DFT results

K8TiPbO8 (P1) / WC (remark: doubtful: it includes the strain energy of another functional's geometry) / energy of formation -1.69 eV per atom
ZnGePAs(11-20) (R3m), 5.9 Å thick / PBE+D3 / work function 5.12 eV
As2Se3 (C2/m), atomically thin sheet, 1L nanosheet / r2SCAN+D4 / ionization potential 5.29 eV
GeSb2Se4 (R3m) / rev-vdW-DF2 / volume 26.1 Å³ per atom
Ag6ZnSi (Pmm2), indium substituting for zinc (InZn), 1 in every 4 substituted / DFT (PBE) / density of states within about 0.4 eV of the Fermi level 0.286 states/eV per atom
Fe2CoCu (Pmmm) / revPBE / density of states within about 0.2 eV of the Fermi level 0.882 states/eV per atom / mean Fermi velocity 2.997 10⁵ m/s / spin polarisation near the Fermi level -61.24 % / largest spin moment on one atom 2.613 μB
ordered Hf0.5Ti0.5O2 (P21) / DFT (PBEsol) / volume 10.1 Å³ per atom
ordered HfS1.5Se0.5, neutral vacant sulfur site (VS) (site 1 of 3) in a sheet, cell size N_atoms = 36 / DFT (r2SCAN) / height between the outermost atoms 3.257 Å / mean outward shift of the defect site's first shell of neighbours 0.398 Å / largest shift of a host atom 0.402 Å
In5As4Sb (Cm), Pb substituting for In (site 1 of 5), 20% Pb / r2SCAN+D3(BJ) / computed gap between filled and empty levels 0.000 eV
Cd2HgS2Se (P3m1), neutral mercury antisite on the selenium site (HgSe), biaxial ε_∥ = +1.6%, (0001) plane in the ordered lattice's basis, cell size 24 atoms, μ_i at pure-element values / DFT (PBE) / defect formation energy 1.98 eV
Co2NiCu3 (P-3m1), Pd substituting for Co, 12.5% Pd / DFT (LDA) / density of states within about 0.4 eV of the Fermi level 0.914 states/eV per atom / spin polarisation near the Fermi level -55.89 % / net spin moment of the cell 13.84 μB / largest spin moment on one atom 1.572 μB
sphalerite ZnSe(110), 4.0 Å thick / DFT (PBEsol) / ionization potential 5.79 eV [lab value: ionisation energy = 6.82 eV ((110) face, photothreshold)]
CsRbPtCl3Br3 (R3m) / PET-OMAD-S (machine-learned potential) / elastic constant C44 5.07 GPa / highest zone-centre vibration of the computed cell 317.8 cm⁻¹
Sn2GeSi2CN8 (Pm) / DFT (PBE) / mean distance from Si to its 4 nearest neighbours 1.765 Å / mean distance from C to its 4 nearest neighbours 1.599 Å
Ba2ZrRuO6 (C2/m) / DFT (PBE) / mean distance from Ba to its 8 nearest neighbours 2.753 Å
Ruddlesden-Popper Ba2PbO4 (I4/mmm), (001) surface, 20.1 Å film / DFT (PBE) / computed band gap 1.20 eV [lab value: bulk Ba2PbO4 (tetragonal, I4/mmm): band gap = 1.7 eV (powder)]